Calculated properties

Calculations on orthorhombic YMgAl in Imma, orthorhombic with OFR2 yield a cell volume per atom of 22.2 A^3/atom.

Calculations on tetragonal ordered Mg$_{0.2}$Zn$_{0.8}$Se in I$\bar{4}$m2, tetragonal (-4.5% biaxial strain in the (001) plane) with r2SCAN+D4 yield a cell volume per atom of 22.2 A^3/atom.

With SevenNet-0 (machine-learned potential), we obtain for rhombohedral RbYIn$_{2}$I$_{6}$ in R3, rhombohedral a cell volume per atom of 51.0 A^3/atom.

With HSE12s, we obtain for monoclinic In$_{2}$AlGaN$_{3}$As in Pm, monoclinic a cell volume per atom of 15.4 A^3/atom.

With DFT-r2SCAN, we obtain for Cd2In2O5 in R3m a cell volume per atom of 14.7 A^3/atom.

With GFN1-xTB (tight binding), we obtain for orthorhombic B$_{3}$NP$_{2}$ in Imm2, orthorhombic (+1.2% uniaxial strain along [001]) a cell volume per atom of 9.8 A^3/atom.

Calculations on rhombohedral MgCN$_{2}$ in R$\bar{3}$m, rhombohedral (+1.5% biaxial strain in the (0001) plane) with DFT (LDA) yield a cell volume per atom of 10.7 A^3/atom.

Calculations on Pt3In2Cu in P-3m1 with r2SCAN+SOC yield a cell volume per atom of 16.7 A^3/atom.

Calculations on cubic MgHfIrGa in F$\bar{4}$3m, cubic with BLYP yield a cell volume per atom of 17.7 A^3/atom.

With DFT-r2SCAN, we obtain for MgAgSe2O6 in C2/m (+1.2% uniaxial strain along [100]) a cell volume per atom of 14.8 A^3/atom.

Calculations on orthorhombic CaMg$_{2}$CdO$_{4}$ in Cmmm, orthorhombic with vdW-DF2 yield a cell volume per atom of 12.7 A^3/atom.

Calculations on Ta2TiNi6Al3 in Immm with DFT-PBEsol yield a cell volume per atom of 12.8 A^3/atom.

With DFT-r2SCAN, we obtain for cubic Sc$_{3}$SiC in Pm$\bar{3}$m, cubic a cell volume per atom of 17.3 A^3/atom.

With DFT-PBEsol, we obtain for Ba2MgInZn2Ga4 in C222 a cell volume per atom of 23.0 A^3/atom.

With DFT-r2SCAN, we obtain for orthorhombic ordered Hg$_{0.25}$Mg$_{0.75}$Te in Amm2, orthorhombic (+2% uniaxial strain along [001]) a cell volume per atom of 34.3 A^3/atom.

Calculations on C54-TiSi$_{2}$ with AM05 yield a cell volume per atom of 13.7 A^3/atom. As measured, it has a volume of 14.14 Å³/atom (diffraction).